Calculations on NaAuS2 in C2/m (on the lattice of NaAuSe2) with PBEsol yield an average nearest-neighbor distance ⟨d_NN⟩ of 2.570 angstrom and an average nearest-neighbor distance at the 2-coordinate S site of 2.409 angstrom. Calculations on Nb2Rh2AlSb in I-42d with PBEsol yield a lowest Γ-point phonon frequency excluding acoustic modes (imaginary reported as negative) of 110.7 cm⁻¹. Calculations on In8Ga3 in C2/m (on the lattice of In8Sn3) with r2SCAN (remark: doubtful: the k-mesh, or the interpolation on it, may be too coarse) yield a density of electronic states g(E) within roughly 0.4 eV on either side of the Fermi level of 0.473 states/eV per atom. With r2SCAN, we obtain for H4Pb2CuO4I2 in P4mm a calculated density of 5.806 g/cm³, an average nearest-neighbor distance ⟨d_NN⟩ of 1.572 angstrom, a unit cell dimension a of 6.054 angstrom, a lattice parameter c of 6.241 angstrom and a first-shell ⟨d⟩ at the I site of 2.790 angstrom. Calculations on Ti5Zn3 in Cmmm with PBEsol yield a density of electronic states g(E) within roughly 0.2 eV on either side of the Fermi level of 0.999 states/eV per atom, a G_VRH of 53.42 GPa, a Young's modulus (Voigt–Reuss–Hill average) of 139.3 GPa, a ν_VRH of 0.303, an isotropic aggregate V_P of 5.658 km/s and a polycrystalline shear wave velocity of 3.005 km/s. With r2SCAN+rVV10, we obtain for ZnCoTe2 in P-4m2 a cell volume per atom of 26.2 A^3/atom. With PBEsol, we obtain for Ni3GeSe4 in Pmm2 a density of electronic states g(E) within roughly 0.4 eV on either side of the Fermi level of 0.758 states/eV per atom and a total energy with respect to the I-42m-ordered phase of 23.77 meV per atom. With r2SCAN-L, we obtain for Sm-type lithium metal a density of electronic states g(E) within roughly 0.2 eV on either side of the Fermi level of 0.472 states/eV per atom, an avg. Fermi velocity v_F of 7.841 10⁵ m/s and an energy relative to bcc of -20.01 meV per atom. In the lab, As2Te3 (C2/m) shows a volume of 28.45 Å³/atom (diffraction). Calculations on monoclinic arsenic tritelluride with PET-OMat-S+D3(BJ) (machine-learned potential) yield a cell volume per atom of 27.5 A^3/atom. With PBEsol, we obtain for CdAlSbSe in R3m a cell volume per atom of 28.6 A^3/atom. With r2SCAN+D3(BJ), we obtain for TaMo2S3Se3 in Cm a density of electronic states g(E) within roughly 0.2 eV on either side of the Fermi level of 0.340 states/eV per atom. Measurements on TaSi2 (P6422) find a volume of 14.47 Å³/atom (diffraction). Calculations on TaSi2 (tantalum disilicide) in C2/m with r2SCAN yield a cell volume per atom of 16.3 A^3/atom. Calculations on BaZnIn6 in P4/mmm with HSE06 yield a density of electronic states g(E) within roughly 0.2 eV on either side of the Fermi level of 0.245 states/eV per atom. Calculations on VFePd4 in Cmmm with LDA (remark: doubtful) yield a density of electronic states g(E) within roughly 0.4 eV on either side of the Fermi level of 0.855 states/eV per atom and a largest on-site spin moment of 2.473 Bohr magnetons. Calculations on Hg4Cu3 in I4/mmm with PBEsol yield a calculated band gap E_g of 0.00 eV. Experimentally, unstrained Ag3PO4 (P-43n) has a refractive index of 1.975 (powder, at 589 nm, grain immersion in index oils). Calculations on cubic silver orthophosphate (+2.25% biaxial strain in the (001) plane) with PBE0 yield a strong-absorption onset (α = 10 μm⁻¹) of 5.214 eV, a reflectance R at λ = 589 nm of 9.151 %, a n(589 nm) of 1.867, a k (589 nm) of 0.000, a n(193 nm) of 2.206 and a k (193 nm) of 0.295. With r2SCAN, we obtain for Pd4NiAgSn2 in P4/nmm (on the lattice of Pd4AgAuSn2) an average nearest-neighbor distance ⟨d_NN⟩ of 2.772 angstrom and an average nearest-neighbor distance at the 8-coordinate Ni site of 2.738 angstrom. With MACE-MPA-0 (machine-learned potential), we obtain for WMo2Ni in P4/mmm an elastic stiffness constant C44 of 89.45 GPa, a ν_VRH of 0.393, an isotropic aggregate V_P of 5.389 km/s, a polycrystalline shear wave velocity of 2.265 km/s and an elastic Debye temperature θ_D of 312.5 K. With r2SCAN, we obtain for Ta6Pd7 in R-3m a cell volume per atom of 16.2 A^3/atom. Calculations on Mn2Zn5Ga in Pbam with HSE06 yield a magnetization M of 0.92 Bohr magnetons per atom. Calculations on Mn3Fe3PdNi in Cmcm (at 1.5 GPa) with PBEsol yield a magnetization M of 2.00 Bohr magnetons per atom. With HSE06, we obtain for NpSbTe in P4/nmm a density of electronic states g(E) within roughly 0.2 eV on either side of the Fermi level of 0.153 states/eV per atom, a degree of spin polarisation around E_F of -16.57 % and a largest on-site spin moment of 3.776 Bohr magnetons. Calculations on Ti2FeIr2PdZn2 in P-4m2 with HSE06 yield a cell volume per atom of 13.7 A^3/atom. With PBEsol, we obtain for A-gadolinia (+1.6% biaxial strain in the (11-20) plane, other dimensions held) a harmonic mean of the directional hole effective masses of 1.002 m₀, a largest on-site spin moment of 6.780 Bohr magnetons, an E_strained − E_unstrained of 5.963 meV per atom and a mean in-plane stress σ_∥ (positive = tensile) of 4.577 GPa.